Task: estimate the HSE06@PBE result for BeLiP (No. 129).
Answer: calculated direct band gap 2.310 eV

Task: estimate the DFT (PBEsol) result for ordered Si$_{0.5}$Ge$_{0.5}$ (No. 164) (+3.6% uniaxial strain parallel to [0001]).
Answer: calculated bandgap 0.00 eV
As measured, Si0.5Ge0.5 (alloy, amorphous) has an optical gap of 1.45 eV (film, hydrogenated a-Si,Ge:H, about 50 at.% Ge, glow discharge, Tauc plot).

Q: What does DFT (r2SCAN) give for rock-salt ZrC (No. 225) ([110], [001] shear strain component = +2.25%)?
A: The DOS near E$_{F}$ (about ±0.2 eV) is 0.133 states/eV per atom, the ħω_p (directional average) is 3.278 eV, the bulk resistivity × MFP, directional mean is 31.56 10⁻¹⁶ Ω m², the strain energy per atom is 3.413 meV/atom and the shear component of the stress tensor is 3.720 GPa.

Q: What does DFT (r2SCAN) give for Lu (P63/mmc)?
A: The θ$_{D}$^el is 186.9 K.
When Lu (P63/mmc) is measured, the Debye temperature is 183 K (calorimetric, limit T to 0 K).

Task: estimate the RPBE result for GaInCdTe$_{4}$ (No. 82).
Answer: harmonic average of the effective mass of holes over crystal directions 0.203 m0

Q: What does r2SCAN+D4 give for c-BP ([110], [001] shear strain component = +2.25%) (remark: doubtful)?
A: The average electron effective mass is 0.31 m0.
In the lab, unstrained BP (zincblende, F-43m) shows an electron mass of 0.67 m_e (300 K).

Q: What does revPBE give for ZnTe (F-43m) (+1.6% biaxial strain in the (001) plane)?
A: The average volume per atom is 30.9 A^3/atom.
In experiments on unstrained ZnTe (F-43m), the volume is 28.22 Å³/atom (diffraction).

Q: What does DFT (PBEsol) give for rutile MgF2 (P42/mnm) (+2% uniaxial strain along [001]) (remark: without LO-TO splitting)?
A: The highest-frequency Γ mode without LO–TO splitting is 504 1/cm.
Measurements on unstrained MgF2 (rutile, P42/mnm) find a highest zone-centre phonon of 511.2 cm⁻¹ (single crystal, 300 K, Raman spectroscopy).

Task: estimate the DFT (PBEsol) result for Sn2GeSi (P-4m2) (+2.4% biaxial strain in the (001) plane).
Answer: average volume per atom 28.5 A^3/atom

Q: What does DFT (PBEsol) give for AlCuRu (No. 107) (in the NiCuAl lattice)?
A: The lowest zone-centre optic mode frequency (negative when imaginary) is 227.8 1/cm.

Task: estimate the optB86b-vdW result for Ag$_{3}$Ta (No. 221).
Answer: average volume per atom 17.5 A^3/atom

Q: What does DFT (PBEsol) give for ordered Ge$_{0.125}$Si$_{0.875}$ (No. 160)?
A: The second-order elastic constant C$_{33}$ is 188.1 GPa, the second-order elastic constant C$_{44}$ is 54.89 GPa, the polycrystalline Poisson's ratio ν (Hill average) is 0.227, the empirically estimated Vickers hardness is 9.164 GPa, the speed of sound (longitudinal, polycrystalline) is 7.907 km/s and the v$_{t}$ (polycrystal) is 4.702 km/s.

Task: estimate the DFT (PBEsol) result for halite (NaCl) (biaxial ε$_{∥}$ = -0.75%, (001) plane).
Answer: calculated direct band gap 5.088 eV
In the lab, unstrained NaCl (NaCl structure, Fm-3m) shows a band gap of 8.5 eV (approximate value).

Task: estimate the DFT (PBEsol) result for MoP (No. 187) (P = 8 GPa) (remark: without LO-TO splitting).
Answer: highest-frequency Γ mode without LO–TO splitting 436 1/cm
Measurements on MoP (P-6m2) at ambient pressure find a highest zone-centre phonon of 409 cm⁻¹ (single crystal, Raman at room temperature).

Task: estimate the PET-OMat-S (machine-learned potential) result for ZnSiN$_{2}$ (No. 156).
Answer: formation enthalpy -0.52 eV/atom

Q: What does DFT (LDA) give for calcite-type NaNO$_{3}$ (remark: doubtful)?
A: The harmonic average of the effective mass of holes over crystal directions is 6.232 m0.

Task: estimate the rev-vdW-DF2 result for CdCN$_{2}$ (No. 166) (P = 5 GPa).
Answer: calculated direct band gap 2.449 eV

Q: What does DFT (PBEsol) give for wurtzite AlN (No. 186) (biaxial ε$_{∥}$ = +1%, (0001) plane)?
A: The average volume per atom is 10.6 A^3/atom.
Measurements on unstrained AlN (P63mc) find a volume of 10.43 Å³/atom (diffraction).

Q: What does DFT (r2SCAN) give for HgNa$_{2}$O$_{2}$ (No. 139) (remark: doubtful)?
A: The harmonic average of the effective mass of holes over crystal directions is 1.937 m0.

Task: estimate the DFT (PBEsol) result for TiSc$_{3}$N$_{4}$ (No. 221) (remark: doubtful).
Answer: DOS near E$_{F}$ (about ±0.4 eV) 0.163 states/eV per atom

Task: estimate the PET-OMat-S (machine-learned potential) result for wurtzite SiC (biaxial ε$_{∥}$ = -0.8%, (0001) plane).
Answer: strain energy per atom 2.509 meV/atom and mean biaxial stress (tension positive) -4.870 GPa

Task: estimate the DFT (r2SCAN) result for tetragonal YC$_{2}$ (P = 12 GPa).
Answer: basal-plane resistivity scaling figure of merit (ρ$_{0λ}$) 11.50 10⁻¹⁶ Ω m² and ρ$_{0}$ × λ (∥ c) 7.763 10⁻¹⁶ Ω m²

Q: What does DFT (PBEsol) give for ordered Mg$_{0.5}$Zn$_{0.5}$Se (No. 156)?
A: The average electron effective mass is 0.13 m0.

Task: estimate the DFT (PBEsol) result for zinc-blende BAs (+2.4% uniaxial strain parallel to [111]).
Answer: calculated bandgap 1.00 eV
Measurements on unstrained BAs (cubic (zinc blende), F-43m) find a band gap of 1.82 eV (single crystal, 300 K, UV-visible absorption).